cubic zirconia [Fm$\bar{3}$m] by PBEsol0 -> theoretical smallest direct gap 6.052 eV; vs measured: ZrO2 (monoclinic, P21/c): smallest direct gap 5.3 eV (electron energy loss spectroscopy)
SnSiSSe$_{3}$ [P3m1] by PET-MAD-S 1.6+D3(BJ) (machine-learned potential) -> ΔE$_{f}$ -0.40 eV per atom
SnPbO$_{2}$ [R3m] by PET-MAD-S 1.6 (machine-learned potential) -> average volume per atom 18.5 A^3/atom
Al$_{2}$InSc$_{2}$N$_{5}$ [R3m] by MACE-MPA-0+D3(BJ) (machine-learned potential) -> average volume per atom 10.3 A^3/atom
SiO2 [P6422], +4.5% biaxial strain in the (0001) plane by PBE0@PBE -> theoretical bandgap 7.88 eV; vs measured: unstrained SiO2 (phase not stated): band gap 9.0 eV (300 K)
SnPbCs$_{2}$Br$_{6}$ [Fm$\bar{3}$m] by MACE-MPA-0+D3(BJ) (machine-learned potential) -> average volume per atom 40.7 A^3/atom
CSiO$_{4}$ [Fmmm], P = 6 GPa by WC -> theoretical bandgap 4.47 eV
AlCu [R-3m], +1.2% uniaxial strain along [0001] by PBEsol (remark: without LO-TO splitting) -> highest Γ-point phonon frequency 297 cm-1
magnesium metastannate [C2/m], constrained to the CdSnO$_{3}$ lattice by rSCAN -> theoretical bandgap 1.79 eV; vs measured: MgSnO3 (phase not stated): optical gap 3.38 eV (film, direct allowed, spray-deposited from 1:1 Mg:Sn solution, annealed at 500 C, Tauc plot)
Al$_{2}$CuRu [Cmmm] by PBEsol -> d$_{max}$ from Ru to its first coordination shell 3.049 Å
GeBiSb$_{3}$Te$_{7}$ [P3m1], (0001) biaxial strain, ε = +0.75% by r2SCAN+rVV10 -> (0001) out-of-plane strain -0.854 %
boron antimonide [P4/nmm] by r2SCAN (remark: doubtful) -> mean density of states in a window of roughly ±0.2 eV centred on E$_{F}$ 0.314 states/eV per atom, ⟨v$_{F}$⟩ 9.859 10⁵ m/s
InPS4 [I-4] by r2SCAN -> theoretical bandgap 2.78 eV; vs measured: band gap 3.44 eV
Al$_{2}$TaTi [Pmmm], P = 3 GPa by PBEsol -> mean density of states in a window of roughly ±0.2 eV centred on E$_{F}$ 0.641 states/eV per atom, ⟨v$_{F}$⟩ 4.155 10⁵ m/s
Cu2Sb [P4/nmm] by WC -> mean density of states in a window of roughly ±0.2 eV centred on E$_{F}$ 0.295 states/eV per atom
Ga$_{2}$InScO$_{6}$ [P3m1], (0001) biaxial strain, ε = +1% by PBE -> effective mass of electrons 0.23 m0